First-principles data

## Pb2CGe in Fmm2
GGA-PBEsol results
calculated energy band gap: 0.00 eV

## Mg2Bi2AsP in C2
WC results
remark: doubtful: it includes the strain energy of another functional's geometry
E_f: -0.18 eV per atom

## Sc3S2 in R-3m
HSE results
V/N: 19.4 Å³/atom

## InAl4P5 in I-4m2
HSE results
calculated direct gap E_g,dir: 2.259 eV
harmonic average of the effective mass of holes over crystal directions: 0.353 m_0
polycrystalline shear modulus in the Voigt-Reuss-Hill approximation: 47.20 GPa
aggregate Young's modulus Y (VRH): 119.8 GPa
single-crystal elastic constant C11: 158.7 GPa
single-crystal elastic constant C12: 36.03 GPa

## In5Ga2P7 in R3m
r²SCAN results
remark: without LO-TO splitting
highest phonon wavenumber at q = 0 (without LO–TO splitting): 370 cm⁻¹

## Cu5AuIn2 in I4/mmm, on the lattice of Pd5AuIn2
HSE results
density of states within about 0.2 eV of the Fermi energy: 0.250 states/eV per atom

## Zr2CP in P4/mmm
PET-OMAD-S (machine-learned potential) results
V/N: 15.4 Å³/atom

## Ga2Se2Te in I41md, -1% axial strain in the [001] direction
r²SCAN+SOC results
calculated energy band gap: 1.94 eV

## monoclinic Ba2BiTaO6, +2% axial strain in the [001] direction
GGA-PBEsol results
lowest ω_opt(Γ) (< 0 if imaginary): 61.20 cm⁻¹
mean electronic dielectric constant ε_∞: 5.710
n_∞ (orientational average): 2.390

## HfTaNbC2 in Imm2, biaxial ε_∥ = +1%, (001) plane
GGA-PBEsol results
calculated energy band gap: 0.00 eV

## CuIn2SnBi in P3m1
WC results
density of states within about 0.2 eV of the Fermi energy: 0.539 states/eV per atom

## BaHfIrAl in F-43m
OFR2 results
E_f: 0.06 eV per atom

## YNi4Sn in Cmmm
HSE12 results
calculated energy band gap: 0.00 eV

## Pt3Al in Pm-3m, -2.4% biaxial strain in the (001) plane
GGA-PBEsol results
lowest ω_opt(Γ) (< 0 if imaginary): 104.8 cm⁻¹

## CdAl4P4Te in R3m, +2% axial strain in the [11-20] direction
SevenNet-0 (machine-learned potential) results
remark: without LO-TO splitting
highest phonon wavenumber at q = 0 (without LO–TO splitting): 411 cm⁻¹

## EuCu2Sn2 in C2/m
HSE results
lowest ω_opt(Γ) (< 0 if imaginary): 78.46 cm⁻¹

## BaLaPd2P2 in P-3m1
DFT-LDA results
V/N: 21.6 Å³/atom

## LuMn2O6 in P-31m
r²SCAN results
density of states within about 0.2 eV of the Fermi energy: 0.484 states/eV per atom
spin polarization near the Fermi level: 100 %
polycrystalline shear modulus in the Voigt-Reuss-Hill approximation: 79.65 GPa
aggregate Young's modulus Y (VRH): 208.3 GPa
single-crystal elastic constant C11: 319.9 GPa
single-crystal elastic constant C12: 151.1 GPa

## Zn2Cl3Br in Pmm2
PET-OMat-S+D3(BJ) (machine-learned potential) results
V/N: 25.2 Å³/atom

## Au2SnInSb in P3m1
GGA-PBEsol results
bulk resistivity at room temperature: 24.0 μΩ-cm

## Rb2SrIn in P4/mmm
HISS+SOC results
calculated energy band gap: 0.00 eV

## Be2AsN3 in Cmc21, P = 10 GPa
GGA-PBEsol results
lowest ω_opt(Γ) (< 0 if imaginary): 206.0 cm⁻¹
mean electronic dielectric constant ε_∞: 5.302
n_∞ (orientational average): 2.303

## Al2InB2As5 in Cm
PBEsol+D3(BJ) results
remark: doubtful: it includes the strain energy of another functional's geometry
E_f: -0.01 eV per atom

## ZnGeO3 in Pmma
r²SCAN+rVV10 results
volumetric mass density: 5.379 g/cm^3
average nearest-neighbor distance: 1.797 angstrom
cell length b: 2.990 angstrom
average nearest-neighbor distance at the 4-coordinate Zn site: 1.978 angstrom

## Zn2SiGeN4 in Pc
r²SCAN results
E_f: -0.65 eV per atom

## Hg3Zn2Se5 in R3m
SevenNet-0 (machine-learned potential) results
remark: without LO-TO splitting
highest phonon wavenumber at q = 0 (without LO–TO splitting): 198 cm⁻¹

## Ta2Nb2VN5 in P-6m2
GGA-PBEsol results
E_f: -1.31 eV per atom

## Ti3Se in R-3c
r²SCAN results
lowest ω_opt(Γ) (< 0 if imaginary): -71.48 cm⁻¹

## Cs2Na2TiTe4 in C222
PET-MAD-S 1.6 (machine-learned potential) results
remark: without LO-TO splitting
highest phonon wavenumber at q = 0 (without LO–TO splitting): 282 cm⁻¹

## Li2MgSnSe4 in P2/m
mBEEF results
calculated direct gap E_g,dir: 0.599 eV
expt.: Li2MgSnSe4 (orthorhombic diamond-like, Pmn21): band gap = 2.62 eV (powder, 300 K, UV-vis-NIR diffuse reflectance)

## TaSeS in P2/m
rVV10 results
calculated energy band gap: 0.00 eV
expt.: TaSeS (phase not stated): band gap = 0 eV (a metal, no gap)

## VClBr3 in Pmn21
SCAN+rVV10 results
maximum atom-resolved spin moment: 1.056 Bohr magnetons